Simulation summary

Task: estimate the rVV10 result for Mn2Al3Si3O11(OH)3 [P21/m].
Answer: volume per atom 9 A^3/atom
Experiment gives it a volume of 9.33 Å³/atom (diffraction).

Q: What does PBE+D3 give for cubic FeGe?
A: The volume per atom is 12 A^3/atom.
In experiments on it, the volume is 12.89 Å³/atom (diffraction).